1. Mg2AuGaSe4 [I-42m]: PET-MAD-S 1.6 (machine-learned potential) min. optical phonon freq. at Γ (imag. as negative) -34.92 cm⁻¹
2. Ti$_{3}$P [I$\bar{4}$, No. 82]: PBEsol heat of formation -0.92 eV per atom
3. Ag4InSn2Sb [I4/mmm]: r2SCAN heat of formation 0.21 eV per atom
4. HfS$_{2}$ [Fd$\bar{3}$m, No. 227]: HSE06+D3 calculated lowest direct bandgap 1.334 eV
5. Hf$_{3}$PtS$_{8}$ [P$\bar{3}$m1, No. 164]: r²SCAN+D3(BJ) m$_{e}$* 0.61 mₑ
6. PdHgIn$_{4}$ [Fd$\bar{3}$m, No. 227]: BEEF-vdW average DOS within approximately ±0.4 eV of the Fermi level 0.372 states/eV per atom
7. perovskite YScO$_{3}$, [001] axis strained by -3%, remaining dimensions unchanged: r2SCAN calculated lowest direct bandgap 5.205 eV
8. NbCr$_{3}$Al$_{2}$C$_{2}$ [P3m1, No. 156], biaxial ε$_{∥}$ = -3%, (0001) plane: HSE06 (remark: doubtful: the average over energy may be far from the value at the Fermi level itself, and can even change the other way) average DOS within approximately ±0.2 eV of the Fermi level 0.337 states/eV per atom
9. cubic BaZrO$_{3}$ [Pm$\bar{3}$m, No. 221], biaxial ε$_{∥}$ = -2%, (110) plane: LDA relative permittivity ε$_{r}$ (electronic contribution, averaged over directions) 4.928, mean long-wavelength refractive index 2.220 [observed: unstrained BaZrO3 (Pm-3m): electronic permittivity 4]
10. C13H16Ru [P-1], at 6 GPa: vdW-DF3-opt2 average volume per atom 6.7 Å3/atom [observed: C13H16Ru (P-1) at ambient pressure: volume 8.54 Å³/atom (100 K, diffraction)]
11. NaCaIrH$_{6}$ [P4$_{2}$/mmc, No. 131]: MACE-MPA-0 (machine-learned potential) K$_{0}$ 46 GPa
12. HfSiO4 [I41/amd], +0.5% biaxial strain in the (001) plane: HSE06 cell parameter a 6.592 Å, cell length c 5.929 Å, crystal density 6.975 g/cm3, mean nearest-neighbor separation 1.706 Å, shortest Hf–neighbor distance in the first coordination shell 2.121 Å, longest Hf–X distance (X = first-shell neighbor) 2.245 Å [observed: HfSiO4 (zircon-type tetragonal, I41/amd): a = 6.572, c = 5.963 Å (earlier structure determination); unstrained HfSiO4 (zircon type (hafnon), I41/amd): density 6.97 g/cm³ (synthetic)]
13. LuAlO3 [R3m]: HSE06+BSE reflectance at 589 nm 12.43 %, n(589 nm) 2.089 [observed: LuAlO3 (Pnma): refractive index 1.94 (single crystal, at 365 nm, Ce-activated)]
14. GaBN$_{2}$ [Aem2, No. 39]: r²SCAN+rVV10 longest B–X distance (X = first-shell neighbor) 1.473 Å
15. Mn$_{4}$CdGaC$_{2}$ [P$\bar{6}$m2, No. 187], in the unit cell of Mn$_{4}$ZnGaC$_{2}$: r2SCAN magnetic moment 1.22 Bohr magnetons per atom
16. BaSr$_{2}$AlO$_{4}$F [I4/mcm, No. 140], biaxial ε$_{∥}$ = -1.6%, (110) plane: PBEsol m$_{e}$* 1.23 mₑ
17. KLuS$_{2}$ [P6$_{3}$/mmc, No. 194]: HSE03 average volume per atom 25.0 Å3/atom [observed: KLuS2 (R-3m): volume 24.61 Å³/atom (301 K, diffraction)]
18. MgCdMo$_{2}$O$_{8}$ [P2, No. 3]: r²SCAN+rVV10 (remark: doubtful: it includes the strain energy of another functional's geometry) heat of formation -2.28 eV per atom
19. GeFe2O4 [Fd-3m], -1% biaxial strain in the (111) plane: PET-OMat-S (machine-learned potential) average volume per atom 10.9 Å3/atom [observed: unstrained GeFe2O4 (Fd-3m): volume 10.63 Å³/atom (diffraction)]
20. Mo$_{2}$CrTiN$_{4}$ [P$\bar{3}$m1, No. 164]: PBEsol average volume per atom 9.3 Å3/atom
21. delta-GaSe [P6$_{3}$mc, No. 186]: HSE06+D3(BJ) calculated energy gap 1.85 eV [observed: GaSe (P63mc): band gap 3.5 eV (film, 1 layer, 77 K, scanning tunnelling spectroscopy)]
22. AuCN [P6mm]: HSE06+D3 cell parameter a 3.553 Å, cell length c 5.070 Å, crystal density 6.681 g/cm3, mean nearest-neighbor separation 1.414 Å [observed: a = 3.4, c = 5.09 Å (hexagonal), density 7.12 g/cm³ (298 K)]
23. Pd$_{2}$TeSeO$_{6}$ [Cm, No. 8]: PBE0 calculated lowest direct bandgap 3.436 eV
24. InGa$_{4}$P$_{2}$Bi$_{3}$ [Imm2, No. 44]: PET-MAD-S 1.6 (machine-learned potential) min. optical phonon freq. at Γ (imag. as negative) 28.32 cm⁻¹
25. Sr3RuO6 [C2/m], -1.5% uniaxial strain along [100], other dimensions held: PBEsol average DOS within approximately ±0.2 eV of the Fermi level 0.484 states/eV per atom, degree of spin polarisation around E$_{F}$ 92.21 %, largest local spin magnetic moment μ$_{spin}$ 1.268 μB, E$_{strain}$ 2.174 meV per atom, tension-positive uniaxial stress -2.958 GPa
26. ordered Sn$_{0.5}$Si$_{0.375}$Ge$_{0.125}$ [P3m1, No. 156], biaxial ε$_{∥}$ = +1.5%, (0001) plane: PBEsol average volume per atom 27.8 Å3/atom
27. Cr$_{3}$NbHf$_{2}$N$_{6}$ [P3m1, No. 156], under 10 GPa: LDA magnetic moment 0.51 Bohr magnetons per atom
28. FeCoC [P2/m], spins 90° spiral: WC largest local spin magnetic moment μ$_{spin}$ 1.602 μB, energy referenced to the calculation started from parallel spins 35.74 meV per Fe atom
29. TlRuCrO$_{6}$ [P$\bar{3}$1c, No. 163]: r2SCAN magnetic moment 0.54 Bohr magnetons per atom
30. Fe8Li3ZnGe4 [I4/mmm]: r2SCAN (remark: doubtful: it relaxed to a cell whose proportions differ from the given one's by over 8%) stiffness matrix element C13 36.39 GPa, stiffness matrix element C33 94.98 GPa, stiffness matrix element C44 49.85 GPa, largest local spin magnetic moment μ$_{spin}$ 2.823 μB, polycrystalline Poisson's ratio ν (Hill average) 0.323
31. Tl$_{2}$CuCl$_{2}$Br$_{2}$ [I4/mmm, No. 139]: MACE-MPA-0 (machine-learned potential) min. optical phonon freq. at Γ (imag. as negative) 24.58 cm⁻¹
32. Ba$_{2}$IrCuO$_{6}$ [I4/m, No. 87], biaxial ε$_{∥}$ = +2%, (100) plane: PBEsol average in-plane stress (σ$_{xx}$ + σ$_{yy}$)/2 (tensile > 0) 3.798 GPa